Computed values

- ZrLa2CaO6 (No. 14): r²SCAN bulk modulus K 139 GPa
- BiCuNi (No. 225): r2SCAN+rVV10 calculated band-gap energy 0.0 eV
- W3Ta (No. 12): GGA-PBEsol density ρ 18.90 g/cm^3, energy above the lowest-energy combination of other phases 1 meV atom⁻¹, density of states at the Fermi level 0.36 per eV per atom
- Al3Ga8Ca12Si12AsN36 (No. 1): HSE calculated band-gap energy 2.9 eV
- Zr8K3O8N4 (No. 164), (0001) surface plane: r²SCAN E_vac − EF 2.4 eV
- Al4AgO7 (No. 12), compare: mixture: RPBE against the same mixture relaxed again RPBE formation energy with respect to the mixture of competing phases 49 meV atom⁻¹
- ErScNi (Pnma): BEEF-vdW (remark: 4f moments left out) net spin moment 0.0 Bohr magnetons per atom
- SrSn2As2 (R-3m): rev-vdW-DF2 E_f -0.6 eV/atom
- CaMgO4 (No. 5): r²SCAN net spin moment 0.0 Bohr magnetons per atom
- GaNdSrO4 (No. 62): r²SCAN E_f -3.0 eV/atom
- Na2RuNbO6 (Imma): r²SCAN density ρ 4.14 g/cm^3, energy above the lowest-energy combination of other phases 108 meV atom⁻¹, cohesive energy (E_coh) 5.16 eV/atom
- ZnBrCl (I212121): r²SCAN calculated band-gap energy 4.3 eV
- AlLaSrBaO5 (No. 129): HSE calculated band-gap energy 4.1 eV
- Sc2O2S (P21/m): r²SCAN cell volume per atom 15 Å3/atom; vs measured: Sc2O2S (P63/mmc): volume = 13.43 Å³/atom (diffraction)
- Fe4LaP2 (No. 136): r²SCAN calculated band-gap energy 0.0 eV
- Cu3NdSe2S (No. 62): HSE06+D3 density ρ 6.84 g/cm^3